Simulation summary

Task: estimate the revPBE result for alpha-tungsten disilicide.
Answer: isotropic shear modulus 186 GPa, isotropic Young's modulus 434 GPa, isotropic Poisson's ratio 0.163, elastic constant C11 412 GPa, elastic constant C12 114 GPa and elastic constant C13 91.0 GPa
As measured, WSi2 (I4/mmm) has a shear modulus of 204 GPa, a Young's modulus of 438 GPa (tetragonal), a Poisson's ratio of 0.15 (single crystal, ultrasonic pulse echo at room temperature), a C11 of 442.8 GPa, a C12 of 121.7 GPa and a C13 of 81 GPa.

Q: What does LAK give for SnGa2GeS6 [No. 43]?
A: The formation energy is -0.6 eV/atom.

Task: estimate the LC-ωPBE result for Ag2KPS4 [No. 121] (on the r2SCAN structure).
Answer: calculated band gap 7.3 eV
When it is measured, the optical gap is 2.92 eV (at an unstated temperature, from a Tauc plot).

Task: estimate the evGW0 result for Bi2ZnB2O7 (bismuth zinc oxyborate) [No. 32] (on the r2SCAN structure).
Answer: calculated band gap 4.5 eV
In the lab, Bi2ZnB2O7 (phase not stated) shows a band gap of 3.03 eV.

Task: estimate the rev-vdW-DF2 result for alpha-beryllium hydride [No. 72].
Answer: lattice constant a 4.083 Å, lattice constant b 8.955 Å and lattice constant c 7.627 Å
Experiment gives it a = 4.16, b = 9.082, c = 7.707 Å (diffraction, on the paper's own axes).

Q: What does r2SCAN+rVV10 give for Nb2K4S11 [No. 29]?
A: The calculated least direct gap is 1.62 eV.

Task: estimate the LAK result for C15 Fe2Zr [No. 227].
Answer: magnetic moment 1.3 μB/atom
Experimentally, it has a saturation moment per atom of 1.047 μB (4.2 K, saturation magnetization).

Task: estimate the revTPSS result for cubic cesium lead trichloride [No. 221].
Answer: formation energy -1.5 eV/atom

Q: What does r2SCAN+D3 give for orthorhombic CaZrO3 [Pnma]?
A: The lattice constant a is 5.755 Å, the lattice constant b is 7.986 Å and the lattice constant c is 5.560 Å.
In experiments on it, a = 4.02 Å (perovskite, on the paper's own axes).

Q: What does B3LYP give for CoBaF4 [No. 36] (remark: in its own antiferromagnetic order)?
A: The magnetic moment is 0.0 μB/atom.

Q: What does PBE give for Pb3BiP3O12 [No. 9]?
A: The formation energy is -1.9 eV/atom.

Q: What does rVV10 give for C14 Ru2Gd?
A: The magnetic moment is 2.3 μB/atom.
Experimentally, it has a saturation moment per atom of 2.12 μB (C14).

Q: What does r2SCANh give for BiTeI (bismuth telluride iodide) [No. 156]?
A: The calculated band gap is 1.9 eV.
In the lab, it shows a band gap of 0.36 eV (trigonal polar layered, optical spectroscopy).

Q: What does RPBE give for α-magnesium bismuthide?
A: The isotropic shear modulus is 13.1 GPa, the isotropic Young's modulus is 34.9 GPa, the isotropic Poisson's ratio is 0.329, the elastic constant C11 is 56.2 GPa, the elastic constant C12 is 29.2 GPa and the elastic constant C13 is 18.2 GPa.
As measured, it has a shear modulus of 13.4 GPa (resonant ultrasound spectroscopy) and a Young's modulus of 36 GPa (by resonant ultrasound spectroscopy).

Task: estimate the revPBE result for N6H24Sb4S3O12F12 [No. 143] (remark: it relaxed far from the starting structure).
Answer: lattice constant a 20.335 Å and lattice constant c 7.246 Å
When it is measured, a = 16.993, c = 7.514 Å (trigonal, single crystal, 153 K, X-ray diffraction).

Task: estimate the PBE+D3 result for wolframite-type magnesium molybdate.
Answer: electronic permittivity 4.81

Q: What does r2SCAN+D3 give for monoclinic neodymium dititanate [No. 4]?
A: The electronic permittivity is 5.10.

Task: estimate the MS2 result for PbAg7P3S12 [No. 14].
Answer: formation energy -0.2 eV/atom

Task: estimate the revTPSS result for terbium iron garnet (Tb3Fe5O12) (remark: 4f levels left out).
Answer: calculated least direct gap 0.90 eV

Q: What does r2SCANh give for AlB2-type scandium diboride?
A: The isotropic shear modulus is 210 GPa, the isotropic Young's modulus is 466 GPa, the isotropic Poisson's ratio is 0.111, the elastic constant C11 is 526 GPa, the elastic constant C12 is 48.1 GPa and the elastic constant C13 is 61.8 GPa.
Experimentally, ScB2 (P6/mmm) has a Young's modulus of 480 GPa (experiment quoted from Levchenko et al.).

Task: estimate the rev-vdW-DF2 result for Nowotny–Juza lithium zinc nitride.
Answer: lattice constant a 4.892 Å
In the lab, it shows a = 4.877 Å (C1_b, ordered).

Q: What does r2SCAN+D3 give for MgNi3C [Pm-3m]?
A: The lattice constant a is 3.765 Å.
In the lab, it shows a = 3.812 Å (powder).

Q: What does SCAN give for portlandite (slaked lime)?
A: The calculated least direct gap is 4.85 eV.

Q: What does revPBE give for HfPtSn [F-43m]?
A: The calculated band gap is 0.9 eV.